Within the RPA on the bulk modulus (on r2SCAN's orbitals), scheelite-type CaMoO4 is found to have a RPA bulk modulus of 79 GPa. Measurements on it find a bulk modulus of 82 GPa (high-pressure X-ray diffraction).